Calculated properties

At the revTPSS level, In substituting for Sn (next to 6 S) in TiSn3S7Se (space group Cm) (1 in 6) (remark: doubtful: it includes the strain energy of another functional's geometry) shows a ΔE_sub of 0.74 eV.
According to r²SCAN, the delta-caesium lead triiodide(010) surface (space group Pnma) (7.1 Å film) (remark: doubtful: it includes the strain energy of another functional's geometry) has an E_surf of 0.18 J/m2.
At the r²SCAN level, the (111) surface of delta′-LiAl3 (space group Pm-3m) (7.0 Å film) shows a work function φ of 4.04 eV.
According to PET-OMAD-S (machine-learned potential), GaAl2In2Sb5 (space group Cm) has a K0 of 45 GPa.
According to PBE, the (11-20) surface of Bh CoPt (space group P-6m2) (5.4 Å film) (remark: doubtful: it includes the strain energy of another functional's geometry) has an E_surf of 2.35 J/m2.
At the PBE level, the (100) surface of MgO (space group P42/mnm) (11.1 Å film) shows an average nearest-neighbor distance ⟨dNN⟩ of 1.924 angstrom, a slab thickness d between the centres of the outermost atoms of 8.656 angstrom and a min. internuclear distance of 1.870 angstrom.
According to r²SCAN, nitrogen-site selenium (Se_N) (site 2 of 6) in ScAlN2 (space group P3m1) (1 in 18) has a ΔE_sub of 3.86 eV.
At the PBE+D3(BJ) level, selenium-site phosphorus (P_Se) (site 2 of 2) in Ga4TeSe2S (space group P3m1) (25% P) shows a lattice parameter a of 3.824 angstrom, a c of 15.44 angstrom, a doped-site bond distance d_avg, averaged over the 3 nearest neighbours of 2.302 angstrom and a ΔV_atom/V_atom of -1.992 %.
According to MACE-MPA-0 (machine-learned potential), PtNi4 (space group C2/m) has a Hill shear modulus of 88.17 GPa and an E_Hill of 232.9 GPa.
At the r²SCAN level, the (110) surface of ZrOs (space group Pm-3m) (9.3 Å film) shows an E_surf of 2.56 J/m2.
According to PW91, Al substituting for Ir in IrO2 (space group P42/mnm) (1 in 8) has a DOS within ~0.4 eV of EF of 0.443 states/eV per atom.
At the PBEsol level, the (10-10) surface of wurtzite ZnO (space group P63mc) (8.4 Å film) shows an E_vac − E_VBM of 5.86 eV. Experimentally, it has an ionisation energy of 8 eV ((10-10) face).
According to HSE06, oxygen-site nitrogen (N_O) (next to 1 Sb and 1 Ta) in K2TaSbO6 (space group P4/mmm) (8.33% N) (remark: doubtful) has a calculated width of the largest electronic gap close to EF of 0.952 eV.
At the PBE level, the Ga2Al3As3Sb2(11-20) surface (space group R3m) (6.2 Å film) (remark: doubtful: it includes the strain energy of another functional's geometry) shows an E_surf of 0.55 J/m2.
According to non-SCC DFTB+LJ (tight binding), a (111)-oriented surface of cubic diamond (carbon) (4.1 Å film, hydrogen-capped) has a calculated Eg^dir of 9.118 eV. In experiments on bulk C (diamond, Fd-3m), the smallest direct gap is 7.3 eV (298 K).
At the PBEsol level, the TiGeSi(001) surface (space group C2/c) (4.3 Å film) shows an average nearest-neighbor distance ⟨dNN⟩ of 2.500 angstrom, a slab thickness d between the centres of the outermost atoms of 2.401 angstrom and a min. internuclear distance of 2.399 angstrom.